DFT results

We ran DFT (PBEsol) on In3GaN4 (C2/m) and found that its lattice constant a is 10.18 Å, its lattice constant b is 4.583 Å, its lattice constant c is 9.078 Å, its density is 8.251 g/cm³, its mean distance to the nearest neighbour is 2.193 Å and its β of the conventional cell is 116.6 °.

We ran r2SCAN meta-GGA on Ti2Co2GeSi (P-6) (+1.5% uniaxial strain along [0001]) and found that its lattice constant a is 6.016 Å, its lattice constant c is 7.562 Å, its density is 6.606 g/cm³, its mean distance to the nearest neighbour is 2.407 Å, its shortest distance from Ti to its first shell of neighbours is 2.573 Å and its longest distance from Ti to its first shell of neighbours is 3.131 Å.

When Co₅Ni₂SiGe₃ (No. 187) (at 6 GPa) is calculated with DFT (PBEsol), the lattice constant a is 3.851 Å, the lattice constant c is 9.637 Å, the density is 8.830 g/cm³ and the mean distance to the nearest neighbour is 2.280 Å.

When WZrS₂Te₂ (No. 187) (+1.5% biaxial strain in the (0001) plane) is calculated with rVV10, the lattice constant a is 3.650 Å, the lattice constant c is 12.98 Å, the density is 6.590 g/cm³, the mean distance to the nearest neighbour is 2.702 Å, the shortest distance from S to its first shell of neighbours is 2.626 Å and the longest distance from S to its first shell of neighbours is 2.626 Å.

We ran DFT-LDA on MgCd₃O₄ (No. 156) (-1% uniaxial strain along [0001]) and found that its lattice constant a is 3.480 Å, its lattice constant c is 11.21 Å, its density is 6.011 g/cm³, its mean distance to the nearest neighbour is 2.084 Å, its shortest distance from Cd to its first shell of neighbours is 2.148 Å and its longest distance from Cd to its first shell of neighbours is 2.182 Å.

When TaNb₂Si₆ (No. 21) is calculated with DFT (PBE), the lattice constant a is 4.813 Å, the lattice constant b is 8.332 Å, the lattice constant c is 6.610 Å, the density is 6.706 g/cm³ and the mean distance to the nearest neighbour is 2.587 Å.

When Y₁₀Ge₃Si₃ (No. 189) is calculated with DFT (PBE), the lattice constant a is 8.480 Å, the lattice constant c is 6.405 Å, the density is 4.958 g/cm³ and the mean distance to the nearest neighbour is 2.954 Å.

When ZnTe (P63mc) (+0.5% uniaxial strain along [0001]) is calculated with DFT (PBEsol), the lattice constant a is 4.270 Å, the lattice constant c is 14.09 Å, the density is 5.762 g/cm³, the mean distance to the nearest neighbour is 2.622 Å, the shortest distance from Zn to its first shell of neighbours is 2.622 Å and the longest distance from Zn to its first shell of neighbours is 2.635 Å. In the lab, unstrained ZnTe (cubic, F-43m) shows a density of 5.51 g/cm³ (298 K).

When Sr₃Co₈Al (No. 194) is calculated with DFT (PBE), the lattice constant a is 5.344 Å and the lattice constant c is 16.17 Å.

When Rb₅Cl₄I (No. 123) (at 1 GPa) is calculated with DFT (PBE), the lattice constant a is 9.417 Å, the lattice constant c is 4.130 Å, the density is 3.156 g/cm³, the mean distance to the nearest neighbour is 3.329 Å, the shortest distance from Cl to its first shell of neighbours is 3.266 Å and the longest distance from Cl to its first shell of neighbours is 4.130 Å.

When Ga₆SbBi₅ (No. 25) is calculated with r2SCAN meta-GGA, the lattice constant a is 4.467 Å, the lattice constant b is 13.46 Å, the lattice constant c is 6.288 Å, the density is 6.964 g/cm³, the mean distance to the nearest neighbour is 2.721 Å and the shortest distance from Bi to its first shell of neighbours is 2.742 Å.

When Ti3MoCN (Imm2) (+3% uniaxial strain along [010]) is calculated with r2SCAN meta-GGA, the lattice constant a is 4.136 Å, the lattice constant b is 4.381 Å, the lattice constant c is 8.665 Å, the density is 5.618 g/cm³, the mean distance to the nearest neighbour is 2.032 Å and the shortest distance from N to its first shell of neighbours is 2.039 Å.

When MnZn (No. 221) is calculated with DFT (PBEsol), the lattice constant a is 2.941 Å, the density is 7.855 g/cm³ and the mean distance to the nearest neighbour is 2.547 Å. Experimentally, MnZn (Pm-3m) has a = 3.07 Å (diffraction).

When ferroelectric sodium nitrite is calculated with DFT (PBEsol), the lattice constant a is 3.547 Å, the lattice constant b is 5.418 Å, the lattice constant c is 5.522 Å, the density is 2.159 g/cm³, the mean distance to the nearest neighbour is 1.566 Å and the shortest distance from O to its first shell of neighbours is 1.267 Å. Experimentally, it has a = 3.642, b = 5.375, c = 5.653 Å (diffraction, on the paper's own axes) and a density of 2.17 g/cm³ (293 K, from specific gravity).

We ran PBE+U on CaV2O5 (Pmmn) and found that its lattice constant a is 3.607 Å, its lattice constant b is 11.57 Å and its lattice constant c is 5.068 Å. As measured, it has a = 3.6 Å (X-ray diffraction, on the paper's own axes).

When Ga5AlN6 (P3m1) (-0.5% biaxial strain in the (0001) plane) is calculated with DFT (PBEsol), the lattice constant a is 3.155 Å, the lattice constant c is 15.51 Å, the density is 5.710 g/cm³, the mean distance to the nearest neighbour is 1.926 Å, the shortest distance from Al to its first shell of neighbours is 1.894 Å and the longest distance from Al to its first shell of neighbours is 1.912 Å.

We ran DFT (PBEsol) on HfNi2Si2 (I4/mmm) (-1% uniaxial strain along [001]) and found that its lattice constant a is 3.726 Å, its lattice constant c is 9.508 Å, its density is 8.856 g/cm³, its mean distance to the nearest neighbour is 2.363 Å, its shortest distance from Ni to its first shell of neighbours is 2.236 Å and its longest distance from Ni to its first shell of neighbours is 2.236 Å.

We ran DFT-LDA on MnFe₃ (No. 65) and found that its lattice constant a is 4.787 Å, its lattice constant b is 6.775 Å, its lattice constant c is 2.394 Å, its density is 9.514 g/cm³, its mean distance to the nearest neighbour is 2.394 Å and its shortest distance from Fe to another atom is 2.394 Å.

When Fe3Co3Si2 (R3m) (+0.5% biaxial strain in the (0001) plane) is calculated with DFT-LDA, the lattice constant a is 3.899 Å, the lattice constant c is 18.96 Å, the density is 7.993 g/cm³, the mean distance to the nearest neighbour is 2.366 Å, the shortest distance from Co to its first shell of neighbours is 2.356 Å and the longest distance from Co to its first shell of neighbours is 2.399 Å.

When Cu₂InAlO₄ (No. 187) (at 2 GPa) is calculated with DFT (PBEsol), the lattice constant a is 3.049 Å, the lattice constant c is 23.05 Å, the density is 5.956 g/cm³, the mean distance to the nearest neighbour is 1.888 Å, the shortest distance from In to its first shell of neighbours is 2.126 Å and the longest distance from In to its first shell of neighbours is 2.126 Å.

When PbHgTe2 (R3m) (+1.2% biaxial strain in the (0001) plane) is calculated with r2SCAN+D3(BJ), the lattice constant a is 4.621 Å, the lattice constant c is 25.14 Å, the density is 7.106 g/cm³, the mean distance to the nearest neighbour is 2.903 Å, the shortest distance from Hg to its first shell of neighbours is 2.755 Å and the longest distance from Hg to its first shell of neighbours is 3.066 Å.

We ran DFT-LDA on Ga3Al3PSb5 (P3m1) and found that its lattice constant a is 4.229 Å, its lattice constant c is 20.76 Å, its density is 4.802 g/cm³ and its mean distance to the nearest neighbour is 2.560 Å.

We ran DFT (PBE) on BaAl₂HfO₆ (No. 155) and found that its lattice constant a is 5.401 Å, its lattice constant c is 13.29 Å, its density is 6.912 g/cm³ and its mean distance to the nearest neighbour is 2.016 Å.

We ran DFT (PBE) on Sn₂Pb₃Si₃ (No. 6) (at 3 GPa) and found that its lattice constant a is 7.407 Å, its lattice constant b is 3.878 Å, its lattice constant c is 8.278 Å, its density is 6.588 g/cm³, its mean distance to the nearest neighbour is 2.547 Å and its shortest distance from Pb to its first shell of neighbours is 2.669 Å.

When WMoTe₄ (No. 164) is calculated with rev-vdW-DF2, the lattice constant a is 3.535 Å, the lattice constant c is 28.18 Å, the density is 8.608 g/cm³, the mean distance to the nearest neighbour is 2.734 Å, the shortest distance from Te to its first shell of neighbours is 2.731 Å and the longest distance from Te to its first shell of neighbours is 2.737 Å.

We ran DFT (PBE) on WMoN₂ (No. 156) and found that its lattice constant a is 2.935 Å, its lattice constant c is 19.07 Å, its density is 10.78 g/cm³, its mean distance to the nearest neighbour is 1.994 Å, its shortest distance from Mo to its first shell of neighbours is 1.982 Å and its longest distance from Mo to its first shell of neighbours is 2.061 Å.

We ran DFT (PBEsol) on InScN₂ (No. 115) (+1% biaxial strain in the (001) plane) and found that its lattice constant a is 3.535 Å, its lattice constant c is 4.773 Å, its density is 5.229 g/cm³, its mean distance to the nearest neighbour is 2.114 Å, its shortest distance from In to its first shell of neighbours is 2.171 Å and its longest distance from In to its first shell of neighbours is 2.171 Å.

We ran PBE+U on Tb₂EuPd₃ (No. 62) and found that its lattice constant a is 22.10 Å, its lattice constant b is 4.458 Å and its lattice constant c is 5.810 Å.

We ran DFT (PBE) on DyCr₂BAs (No. 63) and found that its lattice constant a is 3.840 Å, its lattice constant b is 10.59 Å and its lattice constant c is 7.327 Å.

We ran DFT (PBEsol) on Cu₂AlGaO₄ (No. 164) and found that its lattice constant a is 2.906 Å, its lattice constant c is 11.36 Å, its density is 5.751 g/cm³ and its mean distance to the nearest neighbour is 1.872 Å.

When Li₇Ni₉Sb₈ (No. 225) is calculated with DFT (PBE), the lattice constant a is 11.56 Å.

We ran DFT (PBE) on Ni₂GeSi (No. 11) (at 6 GPa) and found that its lattice constant a is 5.238 Å, its lattice constant b is 3.367 Å, its lattice constant c is 5.674 Å, its density is 7.238 g/cm³, its mean distance to the nearest neighbour is 2.296 Å and its shortest distance from Ni to its first shell of neighbours is 2.269 Å.